DFT results

Compound	Symmetry	Method	Remark	Result	measured
CrMgRb₂F₆	#127	r2SCAN+U	the magnetic order is undecided	highest magnetic moment on any atom 3.11 μB; Js 0.33 T; magnetic energy difference ΔE = E_other − EFM (lowest-energy other order) 0.0 meV per magnetic atom	-
MnRbCs₂Cl₆	#12	r2SCAN+rVV10	the magnetic order is undecided	highest magnetic moment on any atom 3.63 μB; Js 0.15 T; magnetic energy difference ΔE = E_other − EFM (lowest-energy other order) 0.0 meV per magnetic atom	-
LaTi(BO3)2	R-3	r2SCAN meta-GGA	-	highest magnetic moment on any atom 0.71 μB; Js 0.10 T; magnetic energy difference ΔE = E_other − EFM (lowest-energy other order) 0.0 meV per magnetic atom	-
FeK₃O₄	#121	r2SCAN+rVV10	-	highest magnetic moment on any atom 2.10 μB; Js 0.00 T; magnetic energy difference ΔE = E_other − EFM (lowest-energy other order) -1 meV per magnetic atom	-
RhTi3Te5	R3m	r2SCAN+rVV10	-	highest magnetic moment on any atom 0.87 μB; Js 0.00 T; magnitude of the spin polarization at the Fermi level 0.0 %	-
Be₃Ru₂Co	#194	r2SCAN meta-GGA	-	highest magnetic moment on any atom 0.50 μB; Js 0.05 T; magnitude of the spin polarization at the Fermi level 1 %; magnetic energy difference ΔE = E_other − EFM (lowest-energy other order) 5 meV per magnetic atom	-
monoclinic perovskite MnBiO₃	#15	r2SCAN+U	-	highest magnetic moment on any atom 4.01 μB; Js 0.76 T	saturation moment per atom = 0.72 μB (monoclinic distorted perovskite, ceramic, 5 K, magnetometry); MnBiO3 (monoclinic perovskite, C2): ordered moment = 3.2 μB (for Mn, 20 K, neutron powder diffraction)
Co₂LiS₂	#99	r2SCAN meta-GGA	-	highest magnetic moment on any atom 2.18 μB; Js 0.00 T; magnitude of the spin polarization at the Fermi level 0.0 %; magnetic energy difference ΔE = E_other − EFM (lowest-energy other order) -4 meV per magnetic atom	-
FeSr₂O₄	#64	r2SCAN+U	the magnetic order is undecided	highest magnetic moment on any atom 3.39 μB; Js 0.50 T; magnetic energy difference ΔE = E_other − EFM (lowest-energy other order) 1 meV per magnetic atom	FeSr2O4 (I4/mmm): ordered moment = 2.65 μB (for Fe, 1.8 K, neutron powder diffraction)
MgFeO₄H₄	#164	r2SCAN+rVV10	-	highest magnetic moment on any atom 3.48 μB; Js 0.59 T	-
EuSe₂	#140	r2SCAN+rVV10	the magnetic order is undecided	highest magnetic moment on any atom 6.79 μB; Js 1.06 T; magnitude of the spin polarization at the Fermi level 82 %; magnetic energy difference ΔE = E_other − EFM (lowest-energy other order) 1 meV per magnetic atom	saturation moment per atom = 2.333 μB (tetragonal, single crystal, in a saturating field, 2 K, isothermal magnetisation)
ScCaO₃	#62	r2SCAN meta-GGA	-	highest magnetic moment on any atom 0.40 μB; Js 0.00 T; magnetic energy difference ΔE = E_other − EFM (lowest-energy other order) -1 meV per magnetic atom	-